First-principles data

Q: What does MACE-MPA-0 (machine-learned potential) give for PtRhSi (space group F-43m) (remark: without LO-TO splitting)?
A: The top zone-centre optical mode is 324 1/cm.

Task: estimate the DFT (PBEsol) result for tantalum monophosphide (space group No. 109) (remark: without LO-TO splitting).
Answer: top zone-centre optical mode 409 1/cm
When TaP (I41md) is measured, the highest zone-centre phonon is 410.9 cm⁻¹ (non-centrosymmetric body-centred tetragonal (NbAs type), single crystal, 300 K, polarized micro-Raman).

Task: estimate the DFT (r2SCAN) result for Ba2PtCu (space group No. 38) (remark: without LO-TO splitting).
Answer: top zone-centre optical mode 138 1/cm

Task: estimate the HSE06+D3(BJ) result for CuC4N2H4Cl2 (space group No. 12) (remark: without LO-TO splitting).
Answer: top zone-centre optical mode 3261 1/cm